DFT results

| Crystal | Space group | Case | measured | Theory | Remark | Result |
|---|---|---|---|---|---|---|
| monoclinic Cr3N2 | C2/m | phosphorus substituting for nitrogen (site 2 of 3), 1/18 substitution | - | PBEsol | - | density of states within about 0.4 eV of the Fermi level 0.847 states/eV per atom; spin polarisation near the Fermi level 0.82 %; net spin moment of the cell 0.278 μB; largest spin moment on one atom 0.477 μB |
| Sn2MgO3 | Pmn21 | - | - | r2SCAN | - | volume 19.1 Å³ per atom |
| tetragonal GaNiV(110) | I4mm | 7.5 Å thick | - | HSE06 | - | calculated band gap 0.00 eV |
| orthorhombic HgAg2GeS2Te2(110) | Fmm2 | 12.0 Å thick | - | HSE06 | - | calculated smallest direct gap 1.879 eV |
| monoclinic ordered TaMoSe3.5Te0.5 | Pm | neutral molybdenum on the tantalum site (next to 4 Se and 2 Te), 24-atom supercell | - | HSE06+D3(BJ) | - | density of states within about 0.4 eV of the Fermi level 0.362 states/eV per atom |
| BiCdBaF | - | (100) slab, thickness ≈ 9 Å, indices referred to the ordered cell | - | HISS | - | calculated smallest direct gap 1.110 eV |
| monoclinic MnAgO2 | C2/m | neutral missing oxygen atom, 36-atom supercell | undoped MnAgO2 (C2/m): band gap = 1.43 eV (powder, indirect optical transition) | HSE06 | not the ground state | calculated widest gap near the Fermi level 0.892 eV; calculated gap between filled and empty levels 0.892 eV; net spin moment of the cell 36 μB; largest spin moment on one atom 3.615 μB |
| orthorhombic Ag2GeS2Te(100) | Imm2 | 4.1 Å thick | - | HSE06 | - | mean distance to the nearest neighbour 2.315 Å; distance between the film's outermost nuclei 2.702 Å; shortest distance between two atoms 2.146 Å |
| Rb2CdZnF6 | Fm-3m | Hg substituting for Cd, 1 in 4 | - | r2SCAN | - | median energy of the optical transitions 14.59 eV |
| monoclinic MoTiSi4(001) | C2/m | 14.1 Å thick | - | HSE03 | - | calculated band gap 0.00 eV |
| Ti6Al7 | R-3m | neutral Ti vacancy (16-fold site), 52-atom cell | - | HSE06 | - | density of states within about 0.4 eV of the Fermi level 0.414 states/eV per atom |
| tetragonal AuPt5 | P4/mmm | nickel substituting for platinum (site 3 of 3), 20% Ni-doped | - | PBEsol | - | density of states within about 0.4 eV of the Fermi level 1.292 states/eV per atom; spin polarisation near the Fermi level -15.36 %; largest spin moment on one atom 0.712 μB |
| trigonal LaGeI | P-3m1 | neutral native germanium interstitial, 24-atom supercell | - | LDA | - | density of states within about 0.4 eV of the Fermi level 0.269 states/eV per atom |
| rhombohedral Mn3Nb2Ge | R-3m | neutral missing germanium atom, 24-atom host supercell, chemical potentials taken from the elemental phases | - | r2SCAN | - | defect formation energy 3.77 eV |
| orthorhombic RhMg2Ca | Pnma | - | - | HSE06 | - | density of states within about 0.4 eV of the Fermi level 0.401 states/eV per atom |
| orthorhombic ordered Ga0.4Al0.6P0.8As0.2(010) | Imm2 | 3.9 Å thick | - | r2SCAN | - | calculated band gap 2.38 eV |